ordered Ga1.5Al1.5BP4 [R3m, no. 160] by PET-MAD-S 1.6 (machine-learned potential) -> atomic volume 18 Å³ per atom
ordered Mg0.25Zn0.75O [P-43m, no. 215], -1.5% uniaxial strain along [001] by rigid-ion Morse (force field) -> atomic volume 12 Å³ per atom
AuBiOSe [Cmme, no. 67] by LDA -> atomic volume 19 Å³ per atom
Cd3HgZn2Se6 [P1, no. 1] by r2SCAN -> atomic volume 27 Å³ per atom
Al2PSbO8 [Cmmm, no. 65] by r2SCAN+rVV10 -> atomic volume 9 Å³ per atom
Ni2CuAl3 [Cmmm, no. 65] by PET-OMat-S (machine-learned potential) -> atomic volume 12 Å³ per atom
ZnAl2Se2S2 [P2, no. 3] by PET-OMat-S (machine-learned potential) -> atomic volume 23 Å³ per atom
SbSBr [C2/m, no. 12], at 8 GPa by PBEsol+D3(BJ) -> atomic volume 21 Å³ per atom [lab value: SbSBr (Pnma) at ambient pressure: volume = 26.75 Å³/atom (diffraction)]
LiCd2GaTe4 [I-42m, no. 121] by SCAN+rVV10 -> atomic volume 32 Å³ per atom
Cs2Cd2SSe2 [C2/m] by optB88-vdW -> atomic volume 34 Å³ per atom
ordered Mg0.2Zn0.8Se0.4Te0.6 [R3m, no. 160], -2% uniaxial strain along [1-100] by SevenNet-l3i5 (machine-learned potential) -> atomic volume 28 Å³ per atom
CdZn2S3 [I-4m2, no. 119] by r2SCAN -> atomic volume 21 Å³ per atom
Cs2SCl4IBr [I4mm, no. 107] by r2SCAN+SOC -> atomic volume 33 Å³ per atom
chalcopyrite MgSiAs2 by PET-OMAD-S+D3(BJ) (machine-learned potential) -> atomic volume 23 Å³ per atom
NiSn2Pb2 [Immm, no. 71] by r2SCAN -> atomic volume 26 Å³ per atom
ScVB4 [Immm, no. 71] by PBEsol -> atomic volume 9 Å³ per atom
ordered Sn0.5Ge0.5 [P-3m1, no. 164], at 1 GPa by HSE06 -> atomic volume 28 Å³ per atom
Na2Ga2OSe3 [C2, no. 5] by PBEsol -> atomic volume 22 Å³ per atom
LaTiTaO6 [P-31c, no. 163], +1% biaxial strain in the (0001) plane by r2SCAN -> atomic volume 14 Å³ per atom
InSnS3 [P-31m] by rVV10 -> atomic volume 25 Å³ per atom
AlBNAs [R3m, no. 160], -3% biaxial strain in the (11-20) plane by MS2 -> atomic volume 12 Å³ per atom
AgPd2Sn [P4mm] by r2SCAN -> atomic volume 17 Å³ per atom
ordered Rb0.5K0.5NbO3 [I4mm, no. 107] by r2SCAN -> atomic volume 13 Å³ per atom
BeTe [F-43m], -0.75% uniaxial strain along [001] by GFN1-xTB (tight binding) -> atomic volume 21 Å³ per atom